Crystal	Symmetry	Case	expt.	Functional	Remark	Cell volume per atom [Å3/atom]
zinc-blende AlAs	F-43m	+1.5% biaxial strain in the (001) plane	unstrained AlAs (F-43m): volume = 22.67 Å³/atom (diffraction)	GFN1-xTB (tight binding)	-	22
CdCu2O3	I-4m2	-	-	MACE-MPA-0 (machine-learned potential)	doubtful: it relaxed to a cell whose proportions differ from the given one's by over 8%	13
Sc4AlInN6 (scandium aluminum indium nitride)	C2/m	-	-	r2SCAN	-	11
Ca2Au2Pb	P4/mbm	-	volume = 24.72 Å³/atom (293 K, diffraction)	r2SCAN	-	25
AgPtCu intermetallic	P3m1	-	-	PET-OMat-S (machine-learned potential)	-	15
CdIn2O4Si	P-3m1	-	-	r2SCAN+rVV10	-	14
GaO4P	I-4	-	GaO4P (P3121): volume = 12.74 Å³/atom (293 K, diffraction)	SevenNet-0 (machine-learned potential)	-	16
SrAl2Si2	P-3m1	-1% uniaxial strain along [0001]	-	CHGNet 0.3.0 (machine-learned potential)	-	23
B2CLuNi2	I4/mmm	-	-	PET-OMat-S (machine-learned potential)	-	11
trigonal Te	P3121	-	volume = 33.94 Å³/atom (diffraction)	PBE	-	35
Ni2In3 intermetallic	P-3m1	biaxially strained by +2% in the (0001) plane	unstrained Ni2In3 (P-3m1): volume = 17.65 Å³/atom (diffraction)	PBE	-	19
ordered GaP0.5As0.5	P3m1	-	-	PBE+D3(BJ)	-	22